ZrCl3 [P6_3/mcm, no. 193]; r2SCAN+D3; unit cell dimension a 6.372 angstrom; c-axis length 6.019 angstrom [measured: a = 6.383, c = 6.139 Å]
hcp Dy [P6_3/mmc, no. 194]; HSE06+D3; unit cell dimension a 3.534 angstrom; c-axis length 5.633 angstrom [measured: a = 3.59 Å (hexagonal)]